As measured, WS2 (P63/mmc) has a highest zone-centre phonon of 438 cm⁻¹ (at 300 K, by infrared reflectance, on a pressed pellet). DFT-LDA gives 3R-WS$_{2}$ (+3.6% shear strain between [11-20] and [1-100]) (remark: without LO-TO splitting) a highest zone-center phonon frequency of 437 cm-1.

optB86b-vdW predicts that F [C2/m] (at 3 GPa) (remark: without LO-TO splitting) has a highest zone-center phonon frequency of 947 cm-1.